DFT results

Experimentally, unstrained Mn5Si3 (P63/mcm) has a volume of 12.44 Å³/atom (diffraction). At the r2SCAN level, Mn$_{5}$Si$_{3}$ (space group P6$_{3}$/mcm) (-1% biaxial strain in the (0001) plane) shows a mean atomic volume of 11 Å³ per atom.

Experimentally, unstrained Mg3P2 (Pn-3m) has a volume of 20.75 Å³/atom (diffraction). According to SevenNet-0 (machine-learned potential), Mg$_{3}$P$_{2}$ (space group C2/m) (-0.8% biaxial strain in the (001) plane) has a mean atomic volume of 20 Å³ per atom.

At the PBEsol level, PtPdGeSi (space group Pm) (+1% uniaxial strain along [001]) shows a mean atomic volume of 15 Å³ per atom.

According to PBEsol, HfZrO4 (space group P21/c) has a mean atomic volume of 13 Å³ per atom.

At the MACE-MPA-0 (machine-learned potential) level, La$_{2}$Fe$_{2}$Al$_{2}$C (space group C2/m) (remark: doubtful: it relaxed to a cell whose proportions differ from the given one's by over 8%) shows a mean atomic volume of 19 Å³ per atom.

In experiments on CrPt3 (Pm-3m), the volume is 14.52 Å³/atom (diffraction). According to CHGNet 0.3.0 (machine-learned potential), L12 CrPt$_{3}$ (space group Pm$\bar{3}$m) has a mean atomic volume of 15 Å³ per atom.

At the PBEsol level, Hg2Zn5S7 (space group I-4m2) (-1% biaxial strain in the (001) plane) shows a mean atomic volume of 21 Å³ per atom.

At the r2SCAN level, Co2Ni3Pt3Al4 (space group Pm) (at 5 GPa) shows a mean atomic volume of 13 Å³ per atom.

According to LDA, Sc$_{2}$CuGe$_{3}$ (space group P$\bar{6}$m2) has a mean atomic volume of 16 Å³ per atom.

At the SevenNet-l3i5 (machine-learned potential) level, AgCu5Sn2 (space group Pmm2) shows a mean atomic volume of 15 Å³ per atom.

At the r2SCAN level, PbTi$_{2}$SnO$_{6}$ (space group Fm$\bar{3}$m) (at 8 GPa) shows a mean atomic volume of 12 Å³ per atom.

When Pu2O2S (P-3m1) is measured, the volume is 18.13 Å³/atom (diffraction). At the PBEsol level, Pu$_{2}$O$_{2}$S (space group P$\bar{3}$m1) shows a mean atomic volume of 16 Å³ per atom.